| Formula | Symmetry | Case | experiment | Method | Remark | Result |
|---|---|---|---|---|---|---|
| silver cerium arsenide (Ag2CeAs2) | P-3m1, No. 164 | - | - | r2SCAN meta-GGA | - | reciprocal of the direction-averaged inverse hole effective mass 0.876 mₑ |
| AlCu intermetallic | Pm-3m, No. 221 | starting prototype: CsCl | AlCu (C2/m): formation enthalpy -9.8 kcal/mol (298 K) | DFT (PBEsol) | - | formation energy per atom -0.16 eV atom⁻¹ |
| Y2Sc2InN5 | R3m | - | - | DFT (PBE) | - | a 3.349 Å; lattice constant c 40.47 Å; density ρ 5.737 g/cm^3; mean nearest-neighbour distance 2.338 Å; shortest bond length from Sc to its first coordination sphere 2.277 Å; first-shell Sc bond distance (max.) 2.332 Å |
| rutile GeO2 | P42/mnm | +0.75% uniaxial strain along [110] | - | DFT (PBE) | - | energy difference ΔE with respect to the unstrained lattice 0.487 meV atom⁻¹; applied uniaxial stress (σ > 0 for tension) 2.633 GPa |
| AuBe | Pm-3m | - | - | DFT-LDA | - | electronic DOS in a window of about ±0.2 eV centered on the Fermi energy 0.227 states/eV per atom; avg. Fermi velocity vF 13.43 10⁵ m/s; energy difference ΔE with respect to the P213 phase -1.96 meV atom⁻¹ |
| Cs2GeSnI6 | P4/m | - | - | PET-OMat-S (machine-learned potential) | - | c44 5.57 GPa |
| SnCuO2 | - | sheet, +0.8% uniaxial strain along a shortest lattice vector | - | PET-OMat-S (machine-learned potential) | - | energy difference ΔE with respect to the unstrained lattice 0.333 meV atom⁻¹; σ2D (uniaxial, tensile positive) 0.361 N/m |
| WC-type niobium mononitride | - | - | volume 10.44 Å³/atom (diffraction) | MS2 | - | atomic volume 10.7 A^3/atom |
| VOS | Cmmm, No. 65 | - | - | DFT (PBEsol) | - | formation energy per atom -1.57 eV atom⁻¹ |
| InAlNSb | R3m | +3% shear strain between [0001] and [1-100] | - | DFT (PBE) | - | calculated VBM–CBM gap 0.00 eV |
| calcite-type zinc carbonate | - | +0.8% biaxial strain parallel to (0001) | - | DFT (PBEsol) | - | reciprocal of the direction-averaged inverse hole effective mass 1.669 mₑ; energy difference ΔE with respect to the unstrained lattice 1.071 meV atom⁻¹; half-trace of the in-plane stress tensor (compression negative) 2.270 GPa |
| BST50 (BaSrTi2O6) | P4/mmm, No. 123 | [110]–[001] shear strain: +1.5% | - | DFT (PBEsol) | - | energy difference ΔE with respect to the unstrained lattice 0.859 meV atom⁻¹; shear stress 1.613 GPa |
| GaAlSb2 | P-4m2 | - | - | DFT (PBE) | - | formation energy per atom -0.16 eV atom⁻¹ |
| NiMo2 intermetallic | I4/mmm, No. 139 | - | - | PET-OMat-S (machine-learned potential) | without LO-TO splitting | highest Γ-point phonon frequency 199 cm-1 |
| 2H-tungsten diselenide | P63/mmc, No. 194 | -1.5% biaxial strain parallel to (0001) | - | PBE+D3(BJ) | - | wavenumber of the lowest-lying optical phonon at the Brillouin zone centre (negative if imaginary) 28.01 cm-1 |
| cubic barium ruthenate | - | under 8 GPa pressure | BaRuO3 (3C cubic perovskite, Pm-3m) at ambient pressure: saturation moment per atom 0.16 μB | r2SCAN meta-GGA | - | net magnetization 0.42 μ_B/atom |
| magnesium zinc oxide (Mg2Zn3O5) | R3m, No. 160 | -0.8% biaxial strain parallel to (0001) | - | DFT (PBE) | - | energy difference ΔE with respect to the unstrained lattice 1.314 meV atom⁻¹; half-trace of the in-plane stress tensor (compression negative) -1.959 GPa |
| Pb6SSe3Te2 | P3m1, No. 156 | - | - | r2SCAN meta-GGA | - | atomic volume 30.7 A^3/atom |
| MoWSSe3 | P3m1, No. 156 | -1.5% biaxial strain parallel to (0001) | - | PBE+D3(BJ) | - | conduction-band effective mass 0.53 mₑ |
| beta-magnesium diphosphate | - | (001)-plane biaxial strain: +1.6%, cell clamped out of plane | - | DFT (PBEsol) | doubtful | energy difference ΔE with respect to the unstrained lattice 3.811 meV atom⁻¹ |
| CdHgSTe | R3m, No. 160 | - | - | Stillinger-Weber (force field) | - | atomic volume 29.0 A^3/atom |
| YPt2InBi intermetallic | P4/nmm, No. 129 | - | - | DFT (PBEsol) | - | atomic volume 22.9 A^3/atom |
| Al2GaPAs2 | P3m1, No. 156 | - | - | GFN1-xTB (tight binding) | - | atomic volume 22.2 A^3/atom |
| AlGaSeS | P3m1, No. 156 | +2.4% biaxial strain parallel to (0001) | - | HSE06@PBE | - | calculated direct gap Eg,dir 1.921 eV |
| aluminium niobate (AlNbO4) | P-4m2, No. 115 | - | - | DFT (PBE) | doubtful; without LO-TO splitting | highest Γ-point phonon frequency 696 cm-1 |
| In3As2Sb | Cm, No. 8 | Cm ordering, 50% unlike pairs | - | AM05 | doubtful: it includes the strain energy of another functional's geometry | formation energy per atom -0.15 eV atom⁻¹ |
| titanium molybdenum silicide (Ti3MoSi8) | C222, No. 21 | -1% biaxial strain parallel to (001) | - | CHGNet 0.3.0 (machine-learned potential) | - | energy difference ΔE with respect to the unstrained lattice 1.656 meV atom⁻¹; half-trace of the in-plane stress tensor (compression negative) -1.849 GPa |
| WMoSe3Te | P3m1 | -1.5% uniaxial strain along [1-100] | - | PBE+D3(BJ) | without LO-TO splitting | highest Γ-point phonon frequency 345 cm-1 |
| lanthanum yttrium iron oxide (LaYFe2O6) | P4/mmm, No. 123 | - | - | SevenNet-0 (machine-learned potential) | - | wavenumber of the lowest-lying optical phonon at the Brillouin zone centre (negative if imaginary) -271.1 cm-1 |
| Tl2FeGeTe4 | I-42m | - | - | DFT (PBEsol) | - | density ρ 7.506 g/cm^3; mean nearest-neighbour distance 2.797 Å; a 8.249 Å; lattice constant c 6.813 Å; Fe-site bond length averaged over the 4 nearest neighbours 2.580 Å |
| TaNbAl6 intermetallic | C2/m, No. 12 | - | - | MS2 | - | electronic DOS in a window of about ±0.2 eV centered on the Fermi energy 0.123 states/eV per atom |
| Al2Cs2SO3 | R-3m, No. 166 | +1.5% biaxial strain parallel to (0001) | - | GLLB-SC | - | reciprocal of the direction-averaged inverse hole effective mass 2.179 mₑ |